* 4H-elemental silver (P6_3/mmc, No. 194), (0001)-plane biaxial strain: -1.5%: SCC-DFTB (tight binding) volume 19 Å³/atom; vs experiment: unstrained Ag (P63/mmc): volume = 18.04 Å³/atom (diffraction)
* V3Ge (Pm-3n), on the lattice of V3Sn: PBEsol density of states within about 0.2 eV of the Fermi level 1.520 states/eV per atom
* CuAu-type IrNb: PBEsol lattice constant a 2.839 Å, lattice constant c 3.852 Å, density 15.25 g/cm³, mean distance to the nearest neighbour 2.782 Å; vs experiment: a = 2.848, c = 3.859 Å (diffraction), density = 15.2 g/cm³ (L1_0)
* zinc-blende boron phosphide, ε_biax = +1.5% in the (110) plane, all other strains zero: PBEsol mean electron mass 0.31 m_e; vs experiment: unstrained BP (zincblende, F-43m): electron mass = 0.67 m_e (300 K)
* ordered Ta0.5Nb0.5Al3 (Cmmm, No. 65): PBEsol density of states within about 0.4 eV of the Fermi level 0.169 states/eV per atom, shear modulus (Hill average) 110.4 GPa, Young's modulus (Hill average) 261.1 GPa, highest zone-centre vibration of the computed cell 397.2 cm⁻¹, energy of mixing from TaAl3 and NbAl3 in the I4/mmm structure -0.969 meV/atom, Poisson's ratio (Hill average) 0.182
* B1 lithium fluoride, P = 3 GPa: HSE06@PBE calculated smallest direct gap 11.74 eV; vs experiment: LiF (Fm-3m) at ambient pressure: band gap = 13.6 eV (direct)
* stishovite (SiO2) (P42/mnm): GW (G₀W₀@PBE) calculated band gap 8.2 eV; vs experiment: optical gap = 8.75 eV (single crystal, 290 K, optical absorption threshold)
* C15 Pt2Ca (Fd-3m, No. 227): PBE density of states within about 0.2 eV of the Fermi level 0.702 states/eV per atom
* scandium indium gallium nitride ScInGaN3 (P3m1, No. 156): PET-OMat-S+D3(BJ) (machine-learned potential) shear modulus (Hill average) 95.77 GPa, Young's modulus (Hill average) 246.6 GPa, elastic constant C11 347.3 GPa, elastic constant C12 144.7 GPa, elastic constant C13 98.51 GPa, elastic constant C33 364.2 GPa
* SrIn2 intermetallic (P6_3/mmc, No. 194): PBEsol volume 29 Å³/atom
* InGaAlN3 (P3m1), -1.6% biaxial strain in the (0001) plane: HSE06@PBE calculated band gap 1.9 eV
* beta-HgS (F-43m), at 3 GPa: SevenNet-0 (machine-learned potential) volume 26 Å³/atom; vs experiment: HgS (F-43m) at ambient pressure: volume = 25.05 Å³/atom (diffraction)
* ZrSi2N3 (P-3m1, No. 164): PBEsol density 5.673 g/cm³, mean distance to the nearest neighbour 1.997 Å, lattice constant a 2.859 Å, lattice constant c 7.834 Å, mean distance from the Si site to its 6 nearest neighbours 1.965 Å
* zinc-blende gallium antimonide (F-43m, No. 216), (001)-plane biaxial strain: -3.6%: PW91 calculated smallest direct gap 0.195 eV; vs experiment: unstrained GaSb (zincblende, F-43m): band gap = 0.75 eV (300 K)
* Ti2CuAl intermetallic (Pmm2, No. 25), using the Ru2CuAl cell parameters: PW91 density of states within about 0.2 eV of the Fermi level 1.080 states/eV per atom, mean Fermi velocity 2.350 10⁵ m/s
* ordered Al0.75In0.25Sb (P-43m, No. 215): LDA volume 30 Å³/atom
* hexagonal niobium diboride, P = 6 GPa: PBEsol phonon-limited resistivity at 300 K 8 μΩ cm; vs experiment: NbB2 (hexagonal, P6/mmm) at ambient pressure: resistivity = 32 μΩ cm
* w-boron nitride (P6_3mc, No. 186), P = 16 GPa: PBEsol (remark: without LO-TO splitting) top optical phonon 1146 cm-1; vs experiment: BN (hexagonal, AA' stacking, P63/mmc) at ambient pressure: highest zone-centre phonon = 1366 cm⁻¹ (Raman spectroscopy)
* body-centered cubic molybdenum: r2SCAN volume 16 Å³/atom; vs experiment: volume = 15.58 Å³/atom (diffraction)
* cadmoindite (cadmium indium sulfide): HSE06@PBE calculated smallest direct gap 2.351 eV; vs experiment: smallest direct gap = 2.5 eV (300 K, reflectivity)
* Al2PSb (P-4m2), +1.5% uniaxial strain along [001]: PBEsol bulk modulus 66 GPa
* ordered Si0.5Ge0.5 (Pmma, No. 51), (001)-plane biaxial strain: -1.5%: PBEsol shear modulus (Hill average) 56.95 GPa, Young's modulus (Hill average) 140.6 GPa, energy relative to the unstrained cell 4.673 meV/atom, mean in-plane stress, positive in tension -2.374 GPa, Poisson's ratio (Hill average) 0.234, longitudinal speed of sound in a polycrystal 6.400 km/s
* BAlP2 (P-4m2): GW (G₀W₀@PBEsol) calculated band gap 1.3 eV
* TiNbC2 (P4/mmm): PBEsol density 6.517 g/cm³, mean distance to the nearest neighbour 2.185 Å, mean distance from Ti to its 6 nearest neighbours 2.190 Å, mean distance from Nb to its 6 nearest neighbours 2.190 Å
* wurtzite magnesium selenide (P6_3mc, No. 186), P = 6 GPa: PBE calculated band gap 3.0 eV; vs experiment: MgSe (zinc blende, F-43m) at ambient pressure: band gap = 4.05 eV (300 K)
* zinc-blende ZnS (F-43m, No. 216), +1.5% uniaxial deformation along [001]: PET-OMat-S (machine-learned potential) energy relative to the unstrained cell 0.904 meV/atom, uniaxial stress, positive in tension 0.935 GPa
* H2CdO2 (P-3m1), -2.4% biaxial strain in the (0001) plane, other dimensions held: r2SCAN0 calculated smallest direct gap 4.904 eV
* Ti2Ag intermetallic (I4/mmm, No. 139): PBEsol elastic Debye temperature 342.5 K
* B2 LaMg (Pm-3m, No. 221), +2% uniaxial deformation along [001]: PBE density of states within about 0.2 eV of the Fermi level 0.995 states/eV per atom, mean Fermi velocity 3.640 10⁵ m/s, energy relative to the unstrained cell 1.238 meV/atom, uniaxial stress, positive in tension 0.562 GPa
* Cs2ZrCl6 (Fm-3m): optB88-vdW calculated band gap 3.6 eV; vs experiment: Cs2ZrCl6 (Fm-3m): optical gap = 4.77 eV (nanostructure, UV-visible absorption onset)
* RuCu2Al intermetallic (P-3m1, No. 164): RPBE energy of formation 0.1 eV/atom
* Al2GaP2Sb (Cm, No. 8), using the GaAl2P2As cell parameters: HSE06@PBE calculated band gap 1.2 eV